| crystal | symmetry | case | experiment | theory | result |
|---|---|---|---|---|---|
| GeSc2Te4 | R3m, no. 160 | - | - | rVV10 | V/N 30.3 Å³ per atom |
| ordered HgS0.5Se0.5 | Amm2, no. 38 | - | - | rVV10 | E_form 0.02 eV atom⁻¹ |
| LiBeP | P4/nmm, no. 129 | - | - | WC | Voigt–Reuss–Hill shear modulus 47.47 GPa; Young's modulus (Voigt–Reuss–Hill average) 114.8 GPa; elastic stiffness c11 180.6 GPa; elastic stiffness c12 7.99 GPa; elastic stiffness c13 24.05 GPa |
| Ga2LuAlO6 | R3, no. 146 | -1% [0001] uniaxial strain | - | PBE | directionally averaged hole effective mass (harmonic mean) 2.119 mₑ; strain energy 0.804 meV atom⁻¹; tension-positive uniaxial stress -2.160 GPa |
| ordered Hf0.5Zr0.5C | P4/mmm, no. 123 | -0.5% [001] uniaxial strain | - | SevenNet-0 (machine-learned potential) | V/N 12.8 Å³ per atom |
| FeF2 | P42/mnm | - | - | PBE+U | calculated direct band gap 2.871 eV |
| LiCuHgI4 | P222, no. 16 | - | - | mBJ | calculated direct band gap 1.036 eV |
| W2C | Pbcn | -1.6% uniaxial strain along [001] | - | PBEsol | average DOS within approximately ±0.4 eV of the Fermi level 0.476 states/eV per atom; strain energy 4.181 meV atom⁻¹; tension-positive uniaxial stress -6.612 GPa |
| Hg4Zn4S3Te5 | P3m1, no. 156 | +3.6% [1-100] uniaxial strain | - | PBEsol | strain energy 4.119 meV atom⁻¹; tension-positive uniaxial stress 1.311 GPa |
| Ta2O5 | Pmmn, no. 59 | (100) biaxial strain, ε = -1% | Ta2O5 (phase not stated): band gap = 4.0 eV (n-type) | PBE | calculated bandgap 2.05 eV |
| PbSe | Pm-3m, no. 221 | - | PbSe (Fm-3m): volume = 28.71 Å³/atom (diffraction) | GFN1-xTB (tight binding) | V/N 22.7 Å³ per atom |
| Ba8As4OH2 | I4/mmm | on the lattice of Ba8Sb4OH2 | - | PBEsol | bulk modulus K 25 GPa |